Simulation summary

CuAg2FrSe2 (space group #12), Ag-site Mg (Mg_{Ag}), 1 in 8
functional: r²SCAN
remark: doubtful: the moment doesn't fit the electron count, so bands are partly filled on this k-mesh
total spin moment per cell: 0.890 μB
largest local spin magnetic moment μ_spin: 0.096 μB

Pb3Mg2S3Se2 (space group #8), neutral Pb vacancy (V_{Pb}) (site 2 of 3), 30-atom cell, from the pure elements
functional: GGA-PBEsol
remark: doubtful
E_form: 2.01 eV

Al3Ga2As2Sb3 (space group #160)
functional: PET-OMAD-S+D3(BJ) (machine-learned potential)
modulus of rigidity (Hill average): 28.53 GPa
E_VRH: 73.71 GPa
elastic stiffness coefficient c11: 100.1 GPa
elastic stiffness coefficient c12: 38.79 GPa
elastic stiffness coefficient c13: 34.96 GPa
elastic stiffness coefficient c33: 114.1 GPa

Ti2CrRh (space group P4/mmm)
functional: PET-OMat-S (machine-learned potential)
modulus of rigidity (Hill average): 66.88 GPa
E_VRH: 176.8 GPa
elastic stiffness coefficient c11: 254.2 GPa
elastic stiffness coefficient c12: 127.7 GPa
elastic stiffness coefficient c13: 110.5 GPa
elastic stiffness coefficient c33: 281.3 GPa

PbCuAsO4 (space group #2), neutral native O interstitial (O_{i}), 28-atom cell
functional: optB88-vdW
total spin moment per cell: 1.999 μB
largest local spin magnetic moment μ_spin: 0.518 μB

(110)-oriented Pt2Ta surface (space group #139), 9.5 Å film
functional: MACE-MPA-0 (machine-learned potential)
surface energy σ: 1.76 J/m^2

(110)-oriented BiNiO4 surface (space group #109), 9.5 Å film
functional: HSE
electron affinity: 6.48 eV

(100)-oriented BiCuS2 surface (space group #43), 9.5 Å film
functional: vdW-DF3-opt1
remark: doubtful: it includes the strain energy of another functional's geometry
surface energy σ: 0.39 J/m^2

Cu4AgCa (space group #216), Ca-site Hf (Hf_{Ca}), 1 in 4
functional: r²SCAN
substitution energy: -0.07 eV

(100)-oriented W4Nb surface (space group #12), 6.5 Å film
functional: HSE03
remark: doubtful: it includes the strain energy of another functional's geometry
surface energy σ: 4.00 J/m^2

Bi2Ge3O9 (space group #176), Bi-site W (W_{Bi}), 1 in 4
functional: GGA-PBEsol
remark: doubtful: two programs disagree under PBEsol
largest local spin magnetic moment μ_spin: 1.357 μB

ZrHf3Se5Te3 (space group #1)
functional: r²SCAN
computed E_LUMO − E_HOMO: 0.000 eV

Cs2NaTiCl6 (space group Fm-3m), (110) surface, 10.9 Å film
functional: DFT-LDA
density of states N(E) averaged over approximately E_F ± 0.2 eV: 0.738 states/eV per atom
spin polarization near the Fermi level: 100 %
largest local spin magnetic moment μ_spin: 1.019 μB

(110)-oriented rock salt lead monotelluride surface (space group #225), 11.4 Å film
functional: r²SCAN
electron affinity: 4.18 eV
observed: PbTe (Fm-3m): electron affinity = 4.6 eV (photoemission)

CuBC4N4 (copper(I) tetracyanoborate) (space group #215), N-site Zn (Zn_{N}), 1 in 16
functional: DD-RSH-CAM
computed largest gap near E_F: 3.403 eV
computed E_LUMO − E_HOMO: 3.403 eV
total spin moment per cell: 3 μB
largest local spin magnetic moment μ_spin: 0.909 μB

Co8Pt3 (space group C2/m), (100) surface, 7.8 Å film
functional: r²SCAN
electron work function: 4.57 eV